First-principles data

Ca5CdPb3 [P63/mcm, no. 193]
functional: DFT (r2SCAN)
volume: 30.2 Å3/atom

Na3Mn4O8 [C2/m, no. 12]
functional: DFT (r2SCAN)
volume: 10.8 Å3/atom

Ba2AlSbO6 [P-3m1]
functional: r²SCANh
volume: 14.7 Å3/atom

LaNi4Ga2As2 [I4/mmm, no. 139]
functional: DFT (r2SCAN)
volume: 15.2 Å3/atom

CoNi2Ge3 [P63/mmc, no. 194]
functional: DFT (r2SCAN)
volume: 13.6 Å3/atom

SrSeO3 (strontium selenite) [P21/c, no. 14]
functional: DFT (PBE)
volume: 16.8 Å3/atom
experimental value: SrSeO3 (P21/m): volume = 15.29 Å³/atom (295 K, diffraction)

Rb2MnPtF6 [I4/mmm]
functional: r²SCAN+U
volume: 17.2 Å3/atom

Ba3I5Cl [P2/m, no. 10]
functional: DFT (PBE)
volume: 67.0 Å3/atom

Cu3NiS4 [I-42m, no. 121]
functional: DFT (r2SCAN)
volume: 17.1 Å3/atom

Al3CrO6 [R32, no. 155]
functional: r²SCAN+U
volume: 8.8 Å3/atom

CrZr2NbN4 [P4/mmm, no. 123]
functional: DFT (r2SCAN)
volume: 11.2 Å3/atom

Cs2MnO3 [C2/m, no. 12]
functional: DFT (r2SCAN)
volume: 27.6 Å3/atom

NpGa4 [Imma]
functional: DFT (r2SCAN)
volume: 18.9 Å3/atom

CaNi2SiAs [P4/nmm, no. 129]
functional: r²SCAN+rVV10
volume: 15.4 Å3/atom

VO2F [Pmn21]
functional: r²SCAN+U
volume: 12.1 Å3/atom

U5Si2P2 [Cmce, no. 64]
functional: DFT (r2SCAN)
volume: 22.7 Å3/atom